Calculated properties

Calculations on TlCuZn2Te4 (I-42m) with r²SCAN+rVV10 yield a V/N of 29.4 Å3/atom.
Calculations on L21 Co2VAl with r²SCAN+rVV10 yield a V/N of 11.6 Å3/atom.
Calculations on BeB2O3F2 (R3) with DFT-PBE yield a V/N of 8.6 Å3/atom.
Calculations on Ti2CoIr (#225) with DFT-r2SCAN yield a V/N of 14.2 Å3/atom.
Calculations on Cs2YMn(CN)6 (Fm-3m) with DFT-r2SCAN yield a V/N of 19.6 Å3/atom.
With DFT-PBE, we obtain for Sc2RuB6 (#65) a V/N of 9.6 Å3/atom.
With DFT-r2SCAN, we obtain for EuPtBi (P63/mmc) a V/N of 26.5 Å3/atom.
In the lab, ZnIn2Se4 (I-4) shows a volume of 26.60 Å³/atom (diffraction). With r²SCAN+rVV10, we obtain for ZnIn2Se4 (#111) a V/N of 26.8 Å3/atom.
With DFT-r2SCAN, we obtain for Ba2GdBiO6 (Fm-3m) a V/N of 16.3 Å3/atom.
Calculations on SiNHCl7 (#1) with r²SCAN+rVV10 yield a V/N of 24.3 Å3/atom.
Calculations on Sc3NbFe2Si4 (Cm) with DFT-r2SCAN yield a V/N of 15.8 Å3/atom.
With DFT-r2SCAN, we obtain for TiNi2Be (R-3m) a V/N of 11.2 Å3/atom.
Experimentally, PrZn (Pm-3m) has a volume of 25.16 Å³/atom (diffraction). Calculations on PrZn (#221) with DFT-PBE yield a V/N of 25.7 Å3/atom.
Calculations on Na2ZrGe2O7 (C2/c) with DFT-PBEsol yield a V/N of 12.9 Å3/atom.
With DFT-r2SCAN, we obtain for MnCoGe (#129) a V/N of 13.6 Å3/atom.
Calculations on Ti6IrGe (#200) with DFT-r2SCAN yield a V/N of 15.8 Å3/atom.
Calculations on LiCeMgHg (#216) with DFT-r2SCAN yield a V/N of 24.2 Å3/atom.
With DFT-HSE06, we obtain for Y2Mg6S9 (C2/m) a V/N of 19.9 Å3/atom.
Experimentally, CuCr2Se4 (Fd-3m) has a volume of 19.72 Å³/atom (293 K, diffraction). Calculations on CuCr2Se4 (#227) with r²SCAN+rVV10 yield a V/N of 19.7 Å3/atom.
Measurements on TaTe2 (C2/m) find a volume of 26.32 Å³/atom (diffraction). With r²SCAN+rVV10, we obtain for 2H-TaTe2 (#194) a V/N of 27.6 Å3/atom.
With DFT-r2SCAN, we obtain for Tl3ReO5 (#186) a V/N of 21.0 Å3/atom.
Calculations on Ca2Ni3Zn14 (#166) with DFT-r2SCAN yield a V/N of 14.9 Å3/atom.
With DFT-r2SCAN, we obtain for Ca11N8 (#2) a V/N of 18.8 Å3/atom.
Calculations on BaFeO2F (P4/mmm) with DFT-r2SCAN yield a V/N of 13.2 Å3/atom.
Experiment gives RbCrI3 (C2) a volume of 37.65 Å³/atom (diffraction). With DFT-r2SCAN, we obtain for RbCrI3 (#2) a V/N of 42.5 Å3/atom.
Calculations on Hg3Mn2S3 (#8) with r²SCAN+rVV10 yield a V/N of 20.7 Å3/atom.
In the lab, RbCaF3 (Pm-3m) shows a volume of 17.56 Å³/atom (diffraction). Calculations on RbCaF3 (P4/mmm) with DFT-HSE06 yield a V/N of 17.5 Å3/atom.
Calculations on CrMoAs2O6 (#163) with r²SCAN+rVV10 yield a V/N of 13.4 Å3/atom.
With r²SCAN+U, we obtain for FeGaO3 (#194) a V/N of 10.5 Å3/atom.
Calculations on Na5Cu2Ni3O10 (#2) with r²SCAN+U yield a V/N of 9.9 Å3/atom.
Calculations on Ru2SnGe2 (P-4c2) with DFT-r2SCAN yield a V/N of 16.8 Å3/atom.
Measurements on SiO2 (P41212) find a volume of 14.11 Å³/atom (10 K, diffraction). With DFT-PBE, we obtain for low cristobalite (SiO2) a V/N of 15.3 Å3/atom.